DFT results

Compound & Space group & System & experimental value & Method & Remark & Highest Γ-point phonon frequency [cm⁻¹] \\
\hline
delafossite copper aluminum oxide & R-3m & +0.5% (10-10) biaxial strain & unstrained CuAlO2 (rhombohedral delafossite, R-3m): highest zone-centre phonon = 767.2 cm⁻¹ (Raman spectroscopy) & GGA-PBEsol & without LO-TO splitting & 745 \\
rubidium ozonide & P21 & - & - & HSE12 & doubtful: it relaxed to a cell whose proportions differ from the given one's by over 8%; without LO-TO splitting & 1164 \\
ordered CaSe0.8Te0.2 & I4/m & - & - & HSE & without LO-TO splitting & 231 \\
Ag2SrS2 & I41/amd & -1% uniaxial deformation along [110] & - & HSE & without LO-TO splitting & 339 \\
Cu2CaAs2 & P-3m1 & - & - & MACE-MPA-0 (machine-learned potential) & without LO-TO splitting & 187 \\
VCa2AsO7 & Cm & +1% uniaxial deformation along [100] & - & r2SCAN+D3(BJ) & without LO-TO splitting & 936 \\
ZnBeGe2As4 & I-42m & - & - & PET-OMat-S (machine-learned potential) & without LO-TO splitting & 518 \\
Li4CdN2 & R-3m & - & - & SevenNet-0 (machine-learned potential) & without LO-TO splitting & 579 \\
omega-Fe & P6/mmm & - & - & EAM (force field) & without LO-TO splitting & 275 \\
AuRb2F & R-3m & - & - & GGA-PBEsol & without LO-TO splitting & 163 \\
Na2Rb4AsP & P-6m2 & - & - & r²SCAN & without LO-TO splitting & 164 \\
Sc4Y3N7 & Immm & - & - & PET-OMat-S+D3(BJ) (machine-learned potential) & without LO-TO splitting & 623 \\
AlPS3Se & P1 & (001) in-plane biaxial strain of +1.6%, no out-of-plane cell relaxation & - & r²SCAN & without LO-TO splitting & 534 \\
NbAlCa2O6 & I4/m & fixed Sr2AlNbO6 cell & - & HSE & without LO-TO splitting & 819 \\
Sr3Ca3Pt3Ag2Au & C2 & - & - & r²SCAN & without LO-TO splitting & 183 \\
α-zirconium monosilicide & - & - & - & PET-OMAD-S (machine-learned potential) & without LO-TO splitting & 392 \\
PtGe & P213 & - & - & r²SCAN & without LO-TO splitting & 184 \\
beta-Sn & I41/amd & -1.2% uniaxial strain along [100] & unstrained Sn (beta-Sn, body-centred tetragonal, I41/amd): highest zone-centre phonon = 125.1 cm⁻¹ (300 K, Raman scattering) & HSE & without LO-TO splitting & 132 \\
Nb2Ca3O8 & R-3m & - & - & GGA-PBEsol & without LO-TO splitting & 894 \\
Ga4Ni3CoGe4 & I-42m & -3.6% axial strain along [110] at fixed cross-section & - & PET-OMat-S (machine-learned potential) & without LO-TO splitting & 274 \\
Sn2ZnPbSb4 & I-4 & at 4.5 GPa & - & r²SCAN & without LO-TO splitting & 202 \\
CuPdSbO & P4/nmm & - & - & r²SCAN & without LO-TO splitting & 524 \\
GaB2 & P6/mmm & - & - & PET-OMat-S (machine-learned potential) & without LO-TO splitting & 795 \\
ScHBr2 & P63/mmc & fixed LuHBr2 cell & - & rVV10 & without LO-TO splitting & 901 \\
In4Sr3 & Immm & - & - & HSE & without LO-TO splitting & 165 \\
moissanite-6H (silicon carbide) & - & at 7.5 GPa & SiC (3C (zinc blende), F-43m) at ambient pressure: highest zone-centre phonon = 797.5 cm⁻¹ (292 K, FTIR reflectance) & GGA-PBEsol & without LO-TO splitting & 963 \\
Sn2Zn2Mg4CaSr & Amm2 & - & - & GGA-PBEsol & without LO-TO splitting & 266 \\
PdInSn & Ima2 & - & - & PET-OMat-S (machine-learned potential) & without LO-TO splitting & 170 \\
ZrPbP2O8 & P-3m1 & fixed BaZrP2O8 cell & - & DFT-LDA & without LO-TO splitting & 1175 \\
Nb3Te2 & I4/mmm & -1% (001) biaxial strain & - & r2SCAN+D3(BJ) & without LO-TO splitting & 269 \\
AlWTi & P63/mmc & - & - & PET-MAD-S 1.6 (machine-learned potential) & without LO-TO splitting & 403 \\
NiPt2Fe & P4/mmm & -2.25% uniaxial deformation along [001] & - & GGA-PBEsol & without LO-TO splitting & 243 \\